Calculated properties

Cl20 F1 Ge1 Nb9 O9 [Cm]; r2SCAN, static, by perturbation theory; maximum co-polarised NLO coefficient d in the static limit: 75.95 pm/V; powder average of the second-order non-linear coefficient d at zero frequency: 33.68 pm/V
Li2BeGeS4 [I-4], temperature: 300, grain: 20; DFT-HSE06; HSE06 BTE lattice thermal conductivity κ$_L$ in the best-conducting direction at room temperature: 16.55 W m⁻¹ K⁻¹; mean phonon thermal conductivity κ$_{ph}$ at room temperature for isotopically pure material (Boltzmann transport, HSE06): 14.73 W m⁻¹ K⁻¹; 4-phonon scattering normalised by total scattering for heat-transporting modes at room temperature (phonon Boltzmann equation, HSE06 hybrid DFT): 8.0 %; phonon MFP at 50% of cumulative κ$_L$ at room temperature from the HSE06 Boltzmann transport equation: 86.7 nm; BTE-calculated a-axis lattice thermal conductivity κ$_L$ at room temperature at the HSE06 level: 12.89 W m⁻¹ K⁻¹; κ$_{lat}$ along the b axis at room temperature from the phonon Boltzmann equation in HSE06: 12.89 W m⁻¹ K⁻¹
K2NiO2 [I4/mmm], temperature: 300; Boltzmann equation in r2SCAN+U; mean relative phonon linewidth at room temperature (BTE, r2SCAN+U): 3.88 %; κ$_C$/(κ$_P$ + κ$_C$) at room temperature (r2SCAN+U phonon BTE): 5.17 %
Ca2BAsN4 [I-4]; DFT-r2SCAN; modulus of rigidity: 90 GPa; modulus of elasticity in tension: 226 GPa
AgAl2 [Fm-3m]; DFT-r2SCAN; mass density: 4.86 g cm⁻³; cohesion energy: 3.35 eV/atom; DOS at the Fermi level: 0.282 per eV per atom
chalcopyrite-type BeSiP$_2$; HSE06 with spin-orbit coupling, on the junction's k-mesh; theoretical SOC-included band gap of the junction's host crystal: 1.85 eV
B1 calcium monoselenide, temperature: 300; DFT-HSE06; HSE06 BTE lattice thermal conductivity κ$_L$ in the best-conducting direction at room temperature: 15.00 W m⁻¹ K⁻¹; mean phonon thermal conductivity κ$_{ph}$ at room temperature for isotopically pure material (Boltzmann transport, HSE06): 16.46 W m⁻¹ K⁻¹; 4-phonon scattering normalised by total scattering for heat-transporting modes at room temperature (phonon Boltzmann equation, HSE06 hybrid DFT): 13.5 %; phonon MFP at 50% of cumulative κ$_L$ at room temperature from the HSE06 Boltzmann transport equation: 34.8 nm; BTE-calculated a-axis lattice thermal conductivity κ$_L$ at room temperature at the HSE06 level: 15.00 W m⁻¹ K⁻¹; κ$_{lat}$ along the b axis at room temperature from the phonon Boltzmann equation in HSE06: 15.00 W m⁻¹ K⁻¹
hafnium oxysulfide [P2$_1$3]; DFT-r2SCAN; mass density: 8.21 g cm⁻³; formation energy ΔE$_{cp}$ relative to the most competing phases: -4 meV/atom; cohesion energy: 6.86 eV/atom
Cu1 O2 Pd1 [I4$_1$22], temperature: 300; Boltzmann equation in r2SCAN+U; mean relative phonon linewidth at room temperature (BTE, r2SCAN+U): 0.50 %; κ$_C$/(κ$_P$ + κ$_C$) at room temperature (r2SCAN+U phonon BTE): 0.00 %
BaTiOF4 [C2]; r2SCANh; mean atomic volume: 14 Å^3/atom; vs observed: BaTiOF4 (Pbcm): volume 14.02 Å³/atom (diffraction)
Re1 V2 W1 [P4/mmm]; the bands' velocities (r2SCAN, with PBEsol's spin-orbit correction); unscreened free-carrier plasma energy (r2SCAN meta-GGA, any SOC correction included): 6.56 eV
O2 Rb1 Tl1 [R-3m], carriers: electrons; a model fitted to full electron-phonon transport (PBEsol, on bands fitted to HSE06's); peak directionally averaged thermoelectric power factor for electrons, predicted by a model fit to full matrix elements: 3.2 μW/(cm K²)
Al1 In1 S2 [I4/mcm]; r2SCAN+rVV10; mean atomic volume: 23 Å^3/atom
S1 Sc3 Te1 [P2$_1$/m]; the bands' velocities (r2SCAN, with PBEsol's spin-orbit correction); unscreened free-carrier plasma energy (r2SCAN meta-GGA, any SOC correction included): 2.27 eV
InWN2 [P-6m2]; DFT-PBEsol; mass density: 10.62 g cm⁻³; formation energy ΔE$_{cp}$ relative to the most competing phases: 78 meV/atom; DOS at the Fermi level: 0.44 per eV per atom
VMoO5 [P4/nmm]; DFT-HSE06 (remark: the magnetic order is undecided); largest site-resolved magnetic moment: 0.66 μB; magnetization: 0.00 T; vs observed: VMoO5 (P4/n): ordered moment 0.41 μB (for V, 2 K, neutron powder diffraction)